First-principles data

formula, symmetry, system, method, remark, result, experimental value
trigonal Na2PdC2 (sodium palladium carbide), P-3m1, -, HSE06, -, calculated largest energy gap near the Fermi level 1.459 eV; calculated occupied-unoccupied gap 1.459 eV, "smallest direct gap 2.09 eV (powder, diffuse reflectance)"
rhombohedral Ta3CN2, R32, "neutral carbon vacancy (V_C), 24-atom host supercell, chemical potentials taken from the elemental phases", optB86b-vdW, doubtful: it includes the strain energy of another functional's geometry, E_f 2.15 eV, -
orthorhombic MnIrB4 (manganese iridium boride), Pmm2, "(110) face, t_film = 9.7 Å", PBE, doubtful, γ_surf 1.95 J m⁻², -
orthorhombic Re2MoO9 (rhenium molybdenum oxide), Cmmm, "fluorine substitutional on oxygen (F_O) (site 3 of 4), x_F = 5.56%", PBE, doubtful, electronic density of states near the Fermi level (within about 0.4 eV) 0.358 states/eV per atom, -
Hg2ZnS2Se, P3m1, "(11-20) surface, 6.2 Å film", LDA, -, calculated E_g (direct) 1.082 eV, -
tetragonal BaCa2NSb, P4/mmm, "oxygen substitutional on nitrogen (O_N), x_O = 12.5%", PBE, doubtful, M_tot per cell 0.499 Bohr magnetons; highest spin moment of any atom 0.009 Bohr magnetons, -
trigonal ordered In0.75Ga0.25Te0.25Se0.75, P3m1, -, PBE+D3(BJ), -, Hill shear modulus 15.62 GPa; polycrystalline Young's modulus (Hill) 39.36 GPa; c11 65.42 GPa; c12 21.42 GPa, -
BiSb3S3Te3, Cm, "neutral S interstitial, 30-atom cell", PBE+D3(BJ), -, calculated largest energy gap near the Fermi level 0.389 eV; calculated occupied-unoccupied gap 0.389 eV, -